First-principles data

Crystal, Symmetry, System, experimental value, Method, Remark, Result
rhombohedral TaWMoP₃, R3, -, -, PET-OMat-S (machine-learned potential), -, compression modulus 207 GPa
monoclinic Cd₄Zn₂Se₃STe₂, C2, -, -, r2SCAN meta-GGA, -, V/N 28 Å³/atom
rhombohedral Mg₂Ni₃In, R3̄m, -, -, r2SCAN meta-GGA, -, heat of formation -0.1 eV per atom
wurtzite GaN, P63mc, +2% biaxial strain in the (10-10) plane, -, GFN1-xTB (tight binding), -, "E_strain 6.235 meV/atom; average in-plane normal stress (+ tensile, − compressive) 3.746 GPa"
monoclinic NbWVC₃, Cm, -, -, WC, -, density of states N(E) averaged over approximately EF ± 0.2 eV 0.639 states/eV per atom
monoclinic AlIn₃NP₃, Cm, +2.4% shear strain between [100] and [010], -, PET-MAD-S 1.6 (machine-learned potential), -, lowest Γ-point phonon frequency excluding acoustic modes (imaginary reported as negative) 59.97 cm^-1
Na2H6GeO6, R-3, -, -, HSE06+BSE, -, index of refraction at 589 nm (excitons included) 1.736
monoclinic TiPt₂S₂Se₄, C2/m, on the lattice of HfPt2S2Se4, -, r2SCAN+D3(BJ), -, theoretical energy band gap 0.5 eV
V2Ru3, I4/mmm, -, -, AM05, -, theoretical energy band gap 0.0 eV
tetragonal TiNi₂Al₃, P4/mmm, -, -, r2SCAN meta-GGA, -, density ρ 5.185 g/cc; nearest-neighbor distance averaged over all atoms 2.532 Å; unit-cell edge length a 2.860 Å; unit-cell edge length c 9.642 Å; mean bond length between the Ti site and its 8 nearest neighbours 2.820 Å
27R-SiC, -, +1.5% uniaxial strain along [1-100], "unstrained SiC (3-layer polytype, F-43m): highest zone-centre phonon 795 cm⁻¹ (Raman)", r2SCAN meta-GGA, without LO-TO splitting, highest-frequency Γ mode without LO–TO splitting 957 cm^-1
tetragonal MgB₂GeN₄, I4̄2m, -1.2% uniaxial strain along [100], -, HISS, -, theoretical min. direct gap 5.267 eV
TiPtSi, P63mc, -, -, HSEsol, -, density of states N(E) averaged over approximately EF ± 0.2 eV 0.245 states/eV per atom
monoclinic TaNb₂Mo₃, P2/m, -, -, TM, -, density of states N(E) averaged over approximately EF ± 0.4 eV 0.758 states/eV per atom
tetragonal LaRuNiP₂, I4̄m2, -, -, DFT-LDA, -, heat of formation -1.0 eV per atom
rhombohedral YZnAsO, R3̄m, on the lattice of YZnPO, -, DFT (PBEsol), -, nearest-neighbor distance averaged over all atoms 2.296 Å; mean bond length between the As site and its 4 nearest neighbours 2.428 Å
AgPbBr3, Pm, -, -, MACE-MPA-0 (machine-learned potential), -, lowest Γ-point phonon frequency excluding acoustic modes (imaginary reported as negative) 10.33 cm^-1
tetragonal BaPdAlSi₂, I4mm, -, -, mBEEF, -, density of states N(E) averaged over approximately EF ± 0.2 eV 0.321 states/eV per atom
monoclinic ordered Mg₀.₂₅Cd₀.₂₅Hg₀.₂₅Zn₀.₂₅Se, Pm, -, -, r2SCAN meta-GGA, -, heat of formation -0.8 eV per atom
orthorhombic ordered Sn₀.₄Si₀.₆, Imm2, -, -, DFT (PBEsol), -, V/N 25 Å³/atom
monoclinic Pb₂SiGe₂, Cm, on the lattice of Sn2SiGe2, -, DFT (PBEsol), -, nearest-neighbor distance averaged over all atoms 2.480 Å; mean bond length between the Pb site and its 4 nearest neighbours 2.768 Å
L12 Ni₃Co, -, -, "Ni3Co (alloy, Fm-3m): ordered moment 1.9 μB (for Co, neutron diffuse scattering)", DFT (PBEsol), -, density of states N(E) averaged over approximately EF ± 0.2 eV 1.501 states/eV per atom; ⟨vF⟩ 2.356 10⁵ m/s; spin polarization around the Fermi energy -79.63 %; largest local magnetic moment (spin contribution) 1.710 μB
monoclinic HgIn₂Te₂Se₂, P2, -, -, DFT (PBEsol), -, V/N 32 Å³/atom
cubic TiPdCuIn, F4̄3m, -, -, PET-OMat-S (machine-learned potential), -, V/N 16 Å³/atom
MgCd4S5, I-4, -, -, PBEsol+D3(BJ), -, hole eff. mass (directional harmonic avg.) 0.380 mₑ
hexagonal ZrMo₂C, P6₃/mmc, -, -, DFT-LDA, doubtful: it includes the strain energy of another functional's geometry, heat of formation -0.1 eV per atom
trigonal MgCd₃Zn₂Se₆, P3m1, -, -, DFT (PBEsol), -, Debye temperature derived from elastic moduli 207.2 K
Os2B3, P63/mmc, -, -, PET-OMat-S (machine-learned potential), -, heat of formation -0.2 eV per atom
Be3ZnS3Te, R3m, -, -, PET-MAD-S 1.6 (machine-learned potential), without LO-TO splitting, highest-frequency Γ mode without LO–TO splitting 596 cm^-1
tetragonal MnFe₂Ni, I4/mmm, -, -, DFT-LDA, doubtful, density of states N(E) averaged over approximately EF ± 0.2 eV 1.129 states/eV per atom; ⟨vF⟩ 2.429 10⁵ m/s; spin polarization around the Fermi energy -21.17 %; largest local magnetic moment (spin contribution) 1.847 μB
tetragonal ZrGeO₄, I4̄m2, -, -, PBEsol on HSE06 bands + spin-orbit coupling, -, "directionally averaged electron mobility at room temperature 87.85 cm²/(V s); electron mobility perpendicular to the c axis at room temperature 105.7 cm²/(V s); electron mobility (∥ c, 300 K) 52.07 cm²/(V s)"
Nb2Si, I4/mcm, on the lattice of Mo2Si, -, HSE06 hybrid DFT, -, density of states N(E) averaged over approximately EF ± 0.2 eV 0.408 states/eV per atom